Calculated properties

When Mn3Zn2In (P4/mmm) is calculated with DFT-PBE, the total magnetic moment per atom is 1.5 μB per atom. When fcc Ni is calculated with DFT-PBE, the total magnetic moment per atom is 0.6 μB per atom. Experimentally, it has a saturation moment per atom of 0.6 μB (bulk value). When CoZnO2 (Cm) is calculated with PBE+U, the total magnetic moment per atom is 0.0 μB per atom. We ran DFT (LDA) on ordered MnS0.5Se0.5 (C2/m) (uniaxial [001] strain of +0.8%) and found that its total magnetic moment per atom is 0.0 μB per atom. We ran DFT-PBEsol on CoCu (P-6m2) and found that its total magnetic moment per atom is 0.8 μB per atom. We ran DFT-PBE on Y5Fe2Co3Ge (Cmcm) and found that its total magnetic moment per atom is 0.0 μB per atom. We ran DFT (LDA) on CuIn2GeO6 (P-6m2) and found that its total magnetic moment per atom is 0.1 μB per atom. We ran DFT-PBE on Ca4Mn4P3 (Cmcm) and found that its total magnetic moment per atom is 0.0 μB per atom. When YCrO3 (Pnma) (+2.4% shear strain between [100] and [001]) is calculated with DFT-PBE (remark: not the ground state), the total magnetic moment per atom is 0.6 μB per atom. When Gd2PtIn8 (P4/mmm) is calculated with PBE+U, the total magnetic moment per atom is 1.3 μB per atom. When Fe2Co3Ni3 (P-4m2) (ε_biax = +0.75% in the (001) plane) is calculated with DFT-PBEsol, the total magnetic moment per atom is 1.5 μB per atom. When Cu2SbFe3O8 (R-3m) is calculated with PBE+U, the total magnetic moment per atom is 0.0 μB per atom. When Nb2TiVO8 (Cm) is calculated with DFT (r2SCAN), the total magnetic moment per atom is 0.2 μB per atom. When ThCo2Ge2 (P4/nmm) (spins alternating (100) planes) is calculated with DFT-PBEsol (remark: doubtful), the total magnetic moment per atom is 0.0 μB per atom. When beta-MnB (ε_biax = +3% in the (001) plane) is calculated with DFT-PBEsol, the total magnetic moment per atom is 0.9 μB per atom. In experiments on MnB (Pnma), the net moment is 0.92 μB/atom (at 10 K, by vibrating-sample magnetometry, on a single crystal). We ran revTPSS on VW3S7Se (P3m1) (lattice fixed to that of NbW3S7Se) and found that its total magnetic moment per atom is 0.1 μB per atom. When TiHf2NbO8 (Cmm2) is calculated with DFT (LDA), the total magnetic moment per atom is 0.1 μB per atom. When β-MnO2 (ε_biax = -1.5% in the (100) plane) is calculated with DFT-PBEsol, the total magnetic moment per atom is 0.0 μB per atom. We ran DFT (r2SCAN) on CrMoN2 (P-3m1) (remark: doubtful) and found that its total magnetic moment per atom is 0.4 μB per atom. We ran DFT-PBE on MoReS3Se (P3m1) and found that its total magnetic moment per atom is 0.1 μB per atom. When CdCr2S4 thiospinel (ferromagnetic (001) sheets with alternating magnetization) is calculated with DFT (r2SCAN), the total magnetic moment per atom is 0.0 μB per atom. As measured, CdCr2S4 (spinel, Fd-3m) has a saturation moment per atom of 0.86 μB. We ran WC on FeNi3Si2 (P-3m1) and found that its total magnetic moment per atom is 0.2 μB per atom. When InFe3O6 (R3) is calculated with DFT (LDA), the total magnetic moment per atom is 0.5 μB per atom. We ran DFT-PBEsol on MnCoTe2 (P-3m1) (remark: doubtful: it relaxed to a cell whose proportions differ from the given one's by over 8%) and found that its total magnetic moment per atom is 0.8 μB per atom. We ran DFT-PBEsol on WCo3 (P63/mmc) (on the lattice of WRu3) and found that its total magnetic moment per atom is 0.3 μB per atom. We ran PBE+U on BaLuMn2O6 (Cmmm) and found that its total magnetic moment per atom is 0.7 μB per atom. We ran DFT-PBE on Co6SnGeC2 (P4/mmm) and found that its total magnetic moment per atom is 0.2 μB per atom. When LiNi2FeO4 (P-421m) is calculated with PBE+U, the total magnetic moment per atom is 0.0 μB per atom. When Fe2CoMn (R3m) (lattice fixed to that of Fe2CoPt) is calculated with BLYP, the total magnetic moment per atom is 2.5 μB per atom. When NbTi3O8 (C2/m) (ε_biax = +1.5% in the (001) plane) is calculated with DFT-PBE, the total magnetic moment per atom is 0.1 μB per atom. We ran DFT-PBEsol on Cs2CrCl4 (I4/mmm) (+2% biaxial strain in the (001) plane) and found that its total magnetic moment per atom is 0.6 μB per atom. When NaMgNiF6 (P-31c) is calculated with DFT (r2SCAN), the total magnetic moment per atom is 0.0 μB per atom.